With SevenNet-0 (machine-learned potential), we obtain for ZnTe in F-43m (+1.2% biaxial strain in the (001) plane) an average volume per atom of 29.8 Å^3/atom. Experiment gives unstrained ZnTe (F-43m) a volume of 28.08 Å³/atom (diffraction).
Calculations on MgZnGe2O6 in R3, no. 146 (+1% biaxial strain in the (0001) plane) with HSE06@PBE yield a calculated electronic band gap of 4.68 eV.
Calculations on zirconium tantalum germanide (ZrTaGe2) in Pmmm, no. 47 with PBEsol yield a calculated electronic band gap of 0.00 eV.
Calculations on Ru2PAs in Pmc21 (+2.25% shear strain between [010] and [001]) with PBE yield a mean nearest-neighbour distance of 2.327 Å, a shortest center-to-vertex distance in the Ru coordination polyhedron of 2.252 Å and a longest Ru bond length in the first coordination shell of 2.613 Å.
With PBE+D3(BJ), we obtain for hafnium telluride (HfTe2) in P-3m1, no. 164 (at 8 GPa) a basal-plane ρλ of 15.77 10⁻¹⁶ Ω m² and a (ρλ)_c of 47.01 10⁻¹⁶ Ω m².
With r2SCAN, we obtain for cobalt manganese phosphide (CoMnP) in P-62m, no. 189 (started as Amm2) (remark: doubtful: it includes the strain energy of another functional's geometry) an E − E(P-62m) of 0.31 meV atom⁻¹.
With PET-MAD-S 1.6 (machine-learned potential), we obtain for lead zirconium titanium oxide (Pb2ZrTiO6) in I4mm, no. 107 (+1.5% uniaxial strain along [001]) an average volume per atom of 13.7 Å^3/atom.
Calculations on TiSiO4 in C2, no. 5 (+1.5% biaxial strain in the (100) plane) with PBE yield an average volume per atom of 19.3 Å^3/atom.
With PBEsol, we obtain for ordered Pb3P0.5As1.5 in R-3m, no. 166 (+1.5% biaxial strain in the (0001) plane, other dimensions held) a mean nearest-neighbour distance of 2.957 Å, a shortest center-to-vertex distance in the As coordination polyhedron of 3.004 Å and a longest As bond length in the first coordination shell of 3.025 Å.
With HSE06@PBE, we obtain for a 2D sheet of ordered W0.5Mo0.5Te2 (-0.75% uniaxial strain in its plane, at right angles to a shortest lattice vector) a calculated smallest direct gap of 1.695 eV.
Calculations on In3P2As in P3m1 (+1.5% biaxial strain in the (0001) plane) with LDA yield a softest optical mode frequency at q = 0 (negative if unstable) of 42.85 cm⁻¹.
Calculations on Ba4InNbO8 in C2/m with r2SCAN yield an E_form of -2.93 eV per atom.